Computed values

Formula; Symmetry; Case; measured; Theory; Result
YWB4; #191; -; -; r²SCAN; formation energy -0.49 eV/atom
Pd2In3; #164; -; -; SCAN; mean density of states in a window of roughly ±0.2 eV centred on E_F 0.268 states/eV per atom
ordered FeSn1.5Si0.5; #107; -; -; PET-OMat-S (machine-learned potential); "Voigt–Reuss–Hill shear modulus 35.44 GPa; aggregate Young's modulus Y (VRH) 92.20 GPa; highest zone-center phonon frequency of the computed cell 284.6 cm^-1; enthalpy of mixing ΔH_mix from the P4/mmm end members FeSi2 and FeSn2 95.91 meV per atom; Poisson's ratio (Voigt–Reuss–Hill average) 0.301"
Pt2RhCu3; #123; -; -; r²SCAN; calculated band-gap energy 0.00 eV
Sc2InYN4; #10; -; -; rVV10; cell volume per atom 12.9 Å3/atom
Sr4ZrPb3O12; P-1; +0.8% biaxial strain in the (010) plane; -; PBEsol; "total energy per atom referenced to zero strain 1.215 meV per atom; average in-plane normal stress (+ tensile, − compressive) 1.674 GPa"
α-CuInSe2; -; ε_biax = +1.6% in the (110) plane; unstrained CuInSe2 (chalcopyrite, I-42d): band gap 1.04 eV (single crystal, 300 K, spectroscopic ellipsometry); HSE06; "calculated direct band gap 0.747 eV; total energy per atom referenced to zero strain 4.073 meV per atom; average in-plane normal stress (+ tensile, − compressive) 1.710 GPa"
LaCuOS; P4/nmm; -; -; MS0; formation energy -2.18 eV/atom
SrVNO2; P4mm; on the lattice of SrNbNO2; -; DD-RSH-CAM; calculated band-gap energy 3.24 eV
Ba3SrPb2S8; #5; -; -; MS0; cell volume per atom 30.7 Å3/atom
PdRh2; I4/mmm; -; -; PBEsol; "mean density of states in a window of roughly ±0.2 eV centred on E_F 1.732 states/eV per atom; mean Fermi velocity ⟨v_F⟩ 3.453 10⁵ m/s; Voigt–Reuss–Hill shear modulus 119.0 GPa; aggregate Young's modulus Y (VRH) 309.5 GPa; C11 427.6 GPa; C12 152.1 GPa"
LuRhH6; #166; -; -; PBEsol; calculated direct band gap 1.724 eV
Cu2VTeS3; #8; ε_biax = -0.75% in the (001) plane; -; HISS+SOC; mean density of states in a window of roughly ±0.2 eV centred on E_F 0.411 states/eV per atom
Ta5Cr; #12; -2% [001] uniaxial strain; -; TM; mean density of states in a window of roughly ±0.2 eV centred on E_F 1.215 states/eV per atom
GaBiO4; #65; -; -; LDA; formation energy -1.50 eV/atom
TiNiCuAl; #187; cell parameters taken from ZrNiCuAl; -; r²SCAN+SOC; mean density of states in a window of roughly ±0.2 eV centred on E_F 0.665 states/eV per atom